ZnAu2(CN)8·8H2O (P-1): theory against experiment

Volume
- calculated, r2SCAN+rVV10: 11.82 Å³/atom
- expt.: 12.58 Å³/atom (293 K, diffraction)